Calculated properties

Crystal	Symmetry	Case	Method	Result	measured
NiNbO4	I4_1md, tetragonal	-	DFT (r2SCAN)	compression modulus 194 GPa	-
Sc3Al5O12	Ia-3d	-	hybrid DFT (HSE06)	calculated E_gap 5.9 eV	-
dolomite-type CaSn(BO3)2	-	-	DFT (r2SCAN)	compression modulus 129 GPa	-
BaAgSeF	P4/nmm	-	a model fitted to full electron-phonon transport (PBEsol, on bands fitted to HSE06's)	peak directionally averaged thermoelectric power factor for electrons, predicted by a model fit to full matrix elements 2.0 μW/(cm K²)	-
Ca2Mn3O8	C2/m	(31-1) surface	r2SCAN+U	specific surface energy 1.0 J/m^2	-
monazite-type LaVO4	-	temperature: 900, bands: hse06, doping: 19	Boltzmann transport at a constant relaxation time (r2SCAN's bands fitted to HSE06's, with spin-orbit coupling)	Seebeck coefficient at 900 K and a hole concentration of 10¹⁹ cm⁻³ in the constant relaxation time approximation 607 μV/K; m*_cond (10¹⁹ holes/cm³, 900 K) 10.9 mₑ; p-type complexity factor Nv*K* at 900 K and p = 10¹⁹ cm⁻³ 0.2; peak thermoelectric power factor (PF) for holes at 900 K with a constant relaxation time of 10 fs 10.5 μW/(cm K²); peak thermoelectric power factor (PF) for holes along the most favourable axis at 900 K with a constant relaxation time of 10 fs 12.5 μW/(cm K²); p-type power factor anisotropy at 900 K (best-axis peak over worst-axis value at the same doping) 1.4	-
Cu2MgSiTe4	I-42m, tetragonal	-	hybrid DFT (HSE06)	calculated E_gap 1.6 eV	-
alpha-cristobalite SiO2	P41212	-	DFT (r2SCAN)	magnetic moment per atom 0.0 μB/atom	-
Na6GaNb3Si6O24	P1, triclinic	-	DFT (r2SCAN)	crystallographic density Dx 3.43 g/cm³; energy relative to competing phases 41 meV atom⁻¹; atomisation energy per atom 5.85 eV atom⁻¹	-
CdBeSe2	I-42d, tetragonal	temperature: 300	Boltzmann equation in r2SCAN	average lattice thermal conductivity at 300 K from the Boltzmann transport equation with r2SCAN 7.18 W m⁻¹ K⁻¹; r2SCAN BTE phonon thermal conductivity κph in the direction of poorest heat conduction at 300 K 6.27 W m⁻¹ K⁻¹; ratio of maximum to minimum directional lattice thermal conductivity at 300 K from the Boltzmann transport equation with the r2SCAN functional 1.22; mean phonon Γ/ω (r2SCAN, 300 K) 0.9 %	-
Ni2SiO4 spinel	-	-	r2SCAN+U	volume 9 Å³ per atom	volume = 9.30 Å³/atom (293 K, diffraction)
YCoNi	Imma	-	DFT (r2SCAN)	crystallographic density Dx 7.45 g/cm³; energy relative to competing phases 60 meV atom⁻¹; atomisation energy per atom 4.69 eV atom⁻¹; electronic DOS g(EF) 0.72 per eV per atom	-
LiVF3	R3c, rhombohedral	-	Boltzmann equation in r2SCAN	relative coherence contribution to the lattice thermal conductivity at 300 K (BTE, r2SCAN) 17.97 %; mean fractional phonon linewidth at T = 300 K from r²SCAN Boltzmann transport calculations 4.13 %	-
ScGaO3	Pnma, orthorhombic	temperature: 300	Boltzmann equation in r2SCAN	mean phonon thermal conductivity at 300 K calculated with the r2SCAN functional 4.99 W m⁻¹ K⁻¹; r2SCAN BTE phonon thermal conductivity κph in the direction of poorest heat conduction at 300 K 4.70 W m⁻¹ K⁻¹; ratio of maximum to minimum directional lattice thermal conductivity at 300 K from the Boltzmann transport equation with the r2SCAN functional 1.17; mean fractional phonon linewidth at T = 300 K from r²SCAN Boltzmann transport calculations 3.16 %; relative coherence contribution to the lattice thermal conductivity at 300 K (BTE, r2SCAN) 17.02 %	-
BaRh6B4	P6/mmm, hexagonal	(30-31) face	DFT (r2SCAN)	electron work function 3.9 eV	-
CsPd2O3	R-3m, rhombohedral	temperature: 300, grain: 20, mass of: Cs, mass: 23.0	Boltzmann equation in r2SCAN, with Cs's mass set to 23	mean LTC at 300 K and 20 nm grain size from BTE calculations with the r2SCAN meta-GGA after changing one element's atomic mass 3.73 W m⁻¹ K⁻¹	-
ScRhTe	F-43m	-	AMSET without the carriers' screening of phonons (r2SCAN's bands fitted to HSE06's, with spin-orbit coupling)	AMSET-calculated hole mobility μh at 600 K 133 cm²/(V s); maximum p-type power factor at 600 K from AMSET 30.9 μW/(cm K²); Seebeck coefficient calculated with AMSET at 600 K and a hole concentration of 10¹⁹ cm⁻³ 308 μV/K; maximum p-type thermoelectric figure of merit at 600 K (assumed κL) 0.86; AMSET-calculated p-type mobility at 600 K along the axis with the second-highest mobility 133 cm²/(V s); intrinsic hole–polar-phonon scattering rate at 600 K 40.5 per ps	-
MgHgTeSe	R3m, rhombohedral	-	strained cells' stresses (r2SCAN+rVV10)	P-wave modulus M as provided to AMSET 63 GPa	-
Bi2Te4O11	C2/c, monoclinic	-	r2SCANh	formation energy per atom -1.1 eV atom⁻¹	-
PtTeICl	P2_1/m, monoclinic	-	hybrid DFT (HSE06)	calculated E_gap 0.5 eV	-
ScGaN2	Pna21	-	r2SCAN, harmonic	maximum phonon energy ħω_max (r²SCAN) 746 cm⁻¹; min. cell-doubling phonon freq. (r2SCAN, imaginary as negative) 89 cm⁻¹; edge wavenumber ratio ν_high/ν_low for the first gap in the r2SCAN lattice vibration spectrum (1 in the absence of a gap) 1.18; r2SCAN harmonic volumetric specific heat at 298 K 2.369 MJ/(m³·K)	-
HfMn6Sn6	P6/mmm, hexagonal	-	DFT (r2SCAN)	volume 19 Å³ per atom	-
ZrOTe	P4/nmm, tetragonal	-	r2SCAN+rVV10	crystallographic density Dx 6.53 g/cm³; energy relative to competing phases 21 meV atom⁻¹; atomisation energy per atom 6.19 eV atom⁻¹	-
zinc-blende ZnSe	F-43m	-	hybrid DFT (HSE06)	calculated Eg^dir 2.42 eV; calculated band gap including spin-orbit coupling 2.28 eV	band gap = 2.8 eV (bulk), band gap = 2.6 eV (cubic)
sulvanite-type Cu3VTe4	P-43m, cubic	-	AMSET without the carriers' screening of phonons (r2SCAN's bands fitted to HSE06's, with spin-orbit coupling)	μp from AMSET at 600 K and 10¹⁹ holes/cm³ 104 cm²/(V s)	-
BaRuSi	P4/nmm, tetragonal	-	DFT (r2SCAN)	volume 30 Å³ per atom	-
RbAlF4	P-62m, hexagonal	-	r2SCAN+rVV10	crystallographic density Dx 3.67 g/cm³; energy relative to competing phases 13 meV atom⁻¹; atomisation energy per atom 5.02 eV atom⁻¹	-
CuZn3InS5	C222_1, orthorhombic	temperature: 300, grain: 20	hybrid DFT (HSE06)	κph at 300 K along the most thermally conductive direction, from the BTE at the HSE06 level 13.67 W m⁻¹ K⁻¹; directionally averaged lattice thermal conductivity κL of the isotopically pure crystal at 300 K from the HSE06 phonon BTE 12.35 W m⁻¹ K⁻¹; four-phonon scattering rate normalized to the total rate for heat-carrying phonons at 300 K (BTE at the HSE06 level) 15.3 %; phonon mean-free-path at a normalised accumulated thermal conductivity of 0.5 at 300 K (Peierls–Boltzmann equation, HSE06) 256.0 nm; κL along a at 300 K (HSE06, BTE) 10.31 W m⁻¹ K⁻¹; HSE06-BTE κl ∥ b at 300 K 12.59 W m⁻¹ K⁻¹	-
TlSbO3	R-3, rhombohedral	-	hybrid DFT (HSE06)	calculated E_gap 3.2 eV	-
Na2C2O4	P21/c	-	hybrid DFT (HSE06)	calculated Eg^dir 5.12 eV	-
DyCoB4	Pbam, orthorhombic	-	DFT (r2SCAN)	formation energy per atom -0.6 eV atom⁻¹	-
La3Cu2	I4/mmm, tetragonal	(001) face	DFT (r2SCAN)	specific surface energy 0.7 J/m^2	-